Formula  Space group  Case  Theory  Theoretical band gap [eV]  experiment
GeBi2Te4  #166  sheet, 1L nanosheet  PBEsol  0.94  bulk GeBi2Te4 (R-3m): band gap 0.2 eV (0 K)
NaLaHfZrO6  #8  -  HSE06  5.53  -
MgGeAs2  #33  (010)-oriented surface, 8.4 Å thick layer  HSE06@PBE  1.67  -
L12 PdPt3  -  -  AM05  0.00  -
D019 Ti3Sn  #194  (0001)-oriented surface, 4.7 Å thick layer  RPBE  0.00  -
Si2GeP4  #11  -  r2SCAN  0.00  -
Nb2O5  #10  -  PBE0+D3(BJ)-ATM  3.62  band gap 3.1 eV (monoclinic, powder, diffuse reflectance spectroscopy)
TlBiSeTe  #160  (11-20)-oriented surface, 6.5 Å thick layer  PBE0@PBE  1.29  -